Calculated properties

Formula	Symmetry	System	Theory	Remark	Result	experiment
Ta₂Si	I4/mcm, no. 140	neutral vacancy on the tantalum sublattice, Si-rich environment, 24 atoms per supercell	DFT (PBE)	doubtful: it includes the strain energy of another functional's geometry	formation energy E_f 1.96 eV	-
(112̄0)-oriented θ-TaN surface	P6̄m2, no. 187	5.9 Å thick film	r2SCAN meta-GGA	-	electron work function 4.53 eV	TaN (phase not stated): work function 4.3 eV (film, approximate, gate metal)
SnGe2	Imm2	(010) surface, 19.3 Å film, hydrogen-capped	DFT (PBE)	-	excess energy per unit surface area vs. the bulk and free H₂ molecules 0.443 J/m²	-
(112̄0)-oriented CdZn₄S₄Se surface	R3m, no. 160	3.9 Å thick film	DFT (PBEsol)	-	ionisation energy 6.26 eV	-
SrPbTi₂O₆	Fm3̄m, no. 225	-	r2SCAN meta-GGA	-	volume per atom 12.1 Å3/atom	-
CdHgSTe	Pmm2, no. 25	-	PBE+D3(BJ)	-	calculated gap between the highest occupied and lowest unoccupied levels 0.000 eV	-
TiCuAl4	I4/mmm	Ge substituting for Al, 1 in 16	DFT (PBEsol)	doubtful	mean density of states in a window of roughly ±0.4 eV centred on EF 0.671 states/eV per atom	-
Ge₃Si₃N₈	R3, no. 146	-	DFT (PBEsol)	-	static relative permittivity 10.6	-
Sr₂ZnTeO₆	Fm3̄m, no. 225	-	MACE-MPA-0 (machine-learned potential)	-	volume per atom 13.2 Å3/atom	-
BaCu2As2	I4/mmm	Ni substituting for Cu, 1 in 10	DFT (PBEsol)	-	mean density of states in a window of roughly ±0.4 eV centred on EF 0.452 states/eV per atom	-
InGa3SeS3	P3m1	neutral Cu interstitial, 32-atom cell, from the pure elements	PBE+D3	doubtful: it includes the strain energy of another functional's geometry	formation energy E_f 1.69 eV	-
(010)-oriented IrPdGe₂ surface	Pmc2₁, no. 26	6.2 Å thick film	DFT (PBEsol)	-	surface energy 1.72 J/m²	-
WMoSe₄	P6̄m2, no. 187	selenium-site arsenic (next to 3 Mo), on 1 of 16 sublattice sites	HSE06 hybrid DFT	-	calculated widest band gap in the vicinity of the Fermi level 1.055 eV; calculated gap between the highest occupied and lowest unoccupied levels 0.000 eV	Mo0.5W0.5Se2 (monolayer, P63/mmc): optical gap 1.57 eV (monolayer, 300 K, photoluminescence)
(110)-oriented SrZn₂Ag surface	P4/mmm, no. 123	7.3 Å thick film	DFT (PBEsol)	-	mean distance to the closest neighbouring atom 2.794 Å; slab thickness d between the centres of the outermost atoms 5.795 Å; minimum distance between any two atoms 2.553 Å	-
TaNb7C2N2	Pm	-	r2SCAN meta-GGA	-	mean density of states in a window of roughly ±0.4 eV centred on EF 0.403 states/eV per atom; enthalpy of mixing ΔH_mix from the P21/m end members Nb₄CN and Ta₄CN -0.176 meV atom⁻¹	-
Ta₂NbN₃	Pmc2₁, no. 26	neutral interstitial hydrogen atom, 24 atoms per supercell, pure elements as reference	PET-MAD-S 1.6 (machine-learned potential)	-	formation energy E_f 0.35 eV	-
θ-Al2Cu	I4/mcm	(101) surface, 5.6 Å film	r2SCAN meta-GGA	-	surface energy 1.22 J/m²	-
MnAuSb	F4̄3m, no. 216	manganese-site titanium, on 1 of 8 sublattice sites	DFT (PBEsol)	not the ground state	total spin magnetic moment of the cell 32.73 μ_B; highest spin moment of any atom 4.069 μ_B	-
2H-AlN	-	-	DFT (PBE)	-	static relative permittivity 8.7	static permittivity 9.14 (wurtzite, quoted from earlier experiment)
InGa₅Te₆	Cm, no. 8	nanosheet, number of layers: 1	r²SCAN+D4	-	calculated minimum direct energy gap 1.650 eV	-
Li₄PbSe₂I₂	P4/mmm, no. 123	neutral lead on the iodine site (4-fold site), 36-atom supercell	DFT (PBE)	doubtful	total spin magnetic moment of the cell 0.324 μ_B; highest spin moment of any atom 0.033 μ_B	-
BN	P6̄m2, no. 187	nanosheet, 3-layer	rev-vdW-DF2	-	cleavage energy 0.38 J/m²	-
(112̄0)-oriented α-LiAlO₂ surface	R3̄m, no. 166	4.2 Å thick film	HSE06@PBE	-	calculated minimum direct energy gap 4.127 eV	-
Sn2PbO4	P42/mbc	-	r2SCAN meta-GGA	-	volume per atom 17.9 Å3/atom	-